Simulation summary

Formula & Space group & Case & experiment & Method & Result \\
\hline
Sr2Cu3O4Br2 & #139 & N at the O position, 12.5% N-doped & - & DFT-PBEsol & lattice constant a 5.435 Å; lattice constant c 13.38 Å; ⟨d⟩ from the doped site to its 3 NNs 1.852 Å; ΔV/V (per-atom volumes) 0.280 % \\
CoP2 & #14 & - & a = 5.55, b = 5.54, c = 5.61 Å (powder, on the paper's own axes), density = 5.08 g/cm³ (monoclinic, 300 K) & DFT-PBE & lattice constant a 5.540 Å; cell parameter along the b axis 5.545 Å; lattice constant c 5.613 Å; mass per unit volume 5.112 g/cm3; ⟨dNN⟩ 2.212 Å; angle β between the conventional lattice vectors a and c 114.4 deg \\
Mg7ZnO8 & #12 & - & - & DFT-PBE & lattice constant a 19.74 Å; cell parameter along the b axis 3.013 Å; lattice constant c 5.215 Å \\
LaYAl2O6 & #155 & Cd at the Al position, 1-in-8 replacement & - & DFT-PBEsol & lattice constant a 5.375 Å; lattice constant c 13.13 Å; ⟨d⟩ from the doped site to its 6 NNs 2.144 Å; ΔV/V (per-atom volumes) 4.066 % \\
Ga3Al3As2Sb4 & #1 & Sn at the Al position (next to 2 As and 2 Sb), 1-in-6 replacement & - & DFT-PBEsol & lattice constant a 4.288 Å; cell parameter along the b axis 7.400 Å; lattice constant c 11.25 Å; ⟨d⟩ from the doped site to its 4 NNs 2.781 Å; ΔV/V (per-atom volumes) 2.485 % \\
ZrSn3Se8 & P-3m1 & I substituting for Se (next to 3 Sn), 4.17% I & - & r2SCAN+D3(BJ) & lattice constant a 7.680 Å; lattice constant c 6.352 Å; ⟨d⟩ from the doped site to its 3 NNs 3.050 Å; ΔV/V (per-atom volumes) 3.147 % \\
Ta5NbC6 & #10 & P at the C position (site 3 of 4), 16.7% P-doped & - & DFT-PBEsol & lattice constant a 5.609 Å; cell parameter along the b axis 3.186 Å; lattice constant c 7.914 Å; ⟨d⟩ from the doped site to its 6 NNs 2.454 Å; ΔV/V (per-atom volumes) 7.464 % \\
RbAgO & #139 & Pb at the Ag position, 1-in-12 replacement & - & DFT-PBEsol & lattice constant a 10.06 Å; lattice constant c 5.740 Å; ⟨d⟩ from the doped site to its 2 NNs 2.204 Å; ΔV/V (per-atom volumes) 1.590 % \\
Y2Al3SnSi & #8 & As at the Sn position, 1-in-4 replacement & - & DFT-PBEsol & lattice constant a 10.32 Å; cell parameter along the b axis 4.078 Å; lattice constant c 6.770 Å; ⟨d⟩ from the doped site to its 9 NNs 2.857 Å; ΔV/V (per-atom volumes) -1.777 % \\
Sc2InGaO6 & #146 & Al at the Ga position, 1-in-4 replacement & - & DFT-PBEsol & lattice constant a 5.276 Å; lattice constant c 14.11 Å; ⟨d⟩ from the doped site to its 6 NNs 1.959 Å; ΔV/V (per-atom volumes) -0.774 % \\
Al2NP & #166 & C at the N position, 1-in-7 replacement & - & DFT (r2SCAN) & lattice constant a 3.136 Å; lattice constant c 16.59 Å; ⟨d⟩ from the doped site to its 6 NNs 2.109 Å; ΔV/V (per-atom volumes) -0.147 % \\
NaFeAs & #129 & - & a = 3.949, c = 7.04 Å (tetragonal, powder, diffraction) & DFT-PBEsol & lattice constant a 3.869 Å; lattice constant c 6.858 Å \\
CoCu3 & #63 & - & - & DFT-PBEsol & lattice constant a 7.202 Å; cell parameter along the b axis 7.031 Å; lattice constant c 3.515 Å; mass per unit volume 9.313 g/cm3; ⟨dNN⟩ 2.436 Å; min. internuclear distance 2.322 Å \\
Hf2IrPtSi2 & Pmc21 & - & - & DFT-PBEsol & lattice constant a 3.877 Å; cell parameter along the b axis 7.434 Å; lattice constant c 6.492 Å \\
Ti2Pt2GeSi & #115 & Cu at the Pt position, 1-in-16 replacement & - & DFT (r2SCAN) & lattice constant a 4.167 Å; lattice constant c 5.900 Å; ⟨d⟩ from the doped site to its 8 NNs 2.503 Å; ΔV/V (per-atom volumes) -0.563 % \\
GeSi5 & #44 & P at the Si position (next to 2 Ge and 2 Si), 1-in-25 replacement & - & DFT-PBE & lattice constant a 3.887 Å; cell parameter along the b axis 11.71 Å; lattice constant c 5.468 Å; ⟨d⟩ from the doped site to its 4 NNs 2.384 Å; ΔV/V (per-atom volumes) -0.787 % \\